Simulation summary

Experiment gives As (orthorhombic black-phosphorus type, Cmce) at ambient pressure a highest zone-centre phonon of 257.9 cm⁻¹ (polarised Raman spectroscopy). When black arsenic (at 2 GPa) is calculated with DFT-LDA (remark: without LO-TO splitting), the highest phonon wavenumber at q = 0 (without LO–TO splitting) is 250 cm-1.
We ran SevenNet-0 (machine-learned potential) on Ti2N (dititanium nitride) in P-3m1 (remark: without LO-TO splitting) and found that its highest phonon wavenumber at q = 0 (without LO–TO splitting) is 437 cm-1.
When Ti3TlC in Pm-3m is calculated with GGA-PBE (remark: without LO-TO splitting), the highest phonon wavenumber at q = 0 (without LO–TO splitting) is 623 cm-1.
We ran PBE+D3(BJ) on AsF5 in I4/m (at 0.5 GPa) (remark: without LO-TO splitting) and found that its highest phonon wavenumber at q = 0 (without LO–TO splitting) is 735 cm-1.
When InAg7Se4 in C2/m is calculated with GGA-PBEsol (remark: without LO-TO splitting), the highest phonon wavenumber at q = 0 (without LO–TO splitting) is 237 cm-1.
We ran PBE+D3(BJ) on HfSSe in P21/m (+0.8% uniaxial strain along [001]) (remark: without LO-TO splitting) and found that its highest phonon wavenumber at q = 0 (without LO–TO splitting) is 310 cm-1.
When LaIr3Ge2 in P6/mmm (+1.5% [1-100] uniaxial strain) is calculated with GGA-PBEsol (remark: without LO-TO splitting), the highest phonon wavenumber at q = 0 (without LO–TO splitting) is 271 cm-1.
We ran MACE-MPA-0 (machine-learned potential) on ordered Hf0.75Zr0.25N in Pm-3m (remark: without LO-TO splitting) and found that its highest phonon wavenumber at q = 0 (without LO–TO splitting) is 476 cm-1.
When PbGe7 in I-42m is calculated with MACE-MPA-0 (machine-learned potential) (remark: without LO-TO splitting), the highest phonon wavenumber at q = 0 (without LO–TO splitting) is 250 cm-1.
Experimentally, unstrained InSb (F-43m) has a highest zone-centre phonon of 179.5 cm⁻¹ (300 K, THz-TDS and far-FTIR reflectivity). We ran GGA-PBE on InSb (indium antimonide) in P63mc (in the GaSb lattice) (remark: without LO-TO splitting) and found that its highest phonon wavenumber at q = 0 (without LO–TO splitting) is 214 cm-1.
We ran SevenNet-0 (machine-learned potential) on Cs2AgFeCl6 (cesium silver iron chloride) in P4/mmm (remark: without LO-TO splitting) and found that its highest phonon wavenumber at q = 0 (without LO–TO splitting) is 304 cm-1.
We ran GGA-PBEsol on cubic cesium lead bromide in Pm-3m (under biaxial strain of +3% in the (111) plane, other dimensions fixed) (remark: without LO-TO splitting) and found that its highest phonon wavenumber at q = 0 (without LO–TO splitting) is 74 cm-1.
When RbYS2 in R-3m (-1% biaxial strain in the (11-20) plane) is calculated with GGA-PBEsol (remark: without LO-TO splitting), the highest phonon wavenumber at q = 0 (without LO–TO splitting) is 275 cm-1.
When Zr3Ge2SiN8 in Pm is calculated with PET-OMat-S (machine-learned potential) (remark: without LO-TO splitting), the highest phonon wavenumber at q = 0 (without LO–TO splitting) is 905 cm-1.
We ran PET-OMat-S (machine-learned potential) on ordered RuPdGe0.5Si1.5 in Pm (remark: without LO-TO splitting) and found that its highest phonon wavenumber at q = 0 (without LO–TO splitting) is 377 cm-1.
When Ga2AlP3 in P3m1 (under biaxial strain of +2% in the (0001) plane, other dimensions fixed) is calculated with CHGNet 0.3.0 (machine-learned potential) (remark: without LO-TO splitting), the highest phonon wavenumber at q = 0 (without LO–TO splitting) is 296 cm-1.
When YAlO3 (yttrium orthoaluminate) in R-3c (+1.5% (0001) biaxial strain) is calculated with DFT-LDA (remark: without LO-TO splitting), the highest phonon wavenumber at q = 0 (without LO–TO splitting) is 759 cm-1.
We ran DFT-LDA on ordered GeS0.5Se0.5 in Pmn21 (remark: without LO-TO splitting) and found that its highest phonon wavenumber at q = 0 (without LO–TO splitting) is 284 cm-1.
When Zn2SnGeO6 in R3 is calculated with rigid-ion Morse (force field) (remark: without LO-TO splitting), the highest phonon wavenumber at q = 0 (without LO–TO splitting) is 842 cm-1.
When B1 yttrium nitride is calculated with GGA-PBEsol (remark: without LO-TO splitting), the highest phonon wavenumber at q = 0 (without LO–TO splitting) is 186 cm-1.
When BaFCl in F-43m is calculated with DFT-LDA (remark: without LO-TO splitting), the highest phonon wavenumber at q = 0 (without LO–TO splitting) is 219 cm-1.
We ran DFT-LDA on PbAs2S2Te2 in R-3m (remark: without LO-TO splitting) and found that its highest phonon wavenumber at q = 0 (without LO–TO splitting) is 259 cm-1.
When Pb3Se2Te in P-3m1 (+0.75% (0001) biaxial strain) is calculated with MACE-MPA-0 (machine-learned potential) (remark: without LO-TO splitting), the highest phonon wavenumber at q = 0 (without LO–TO splitting) is 165 cm-1.
We ran PET-OMAD-S+D3(BJ) (machine-learned potential) on ordered W0.5Mo0.5SSe in P-6m2 (remark: without LO-TO splitting) and found that its highest phonon wavenumber at q = 0 (without LO–TO splitting) is 424 cm-1.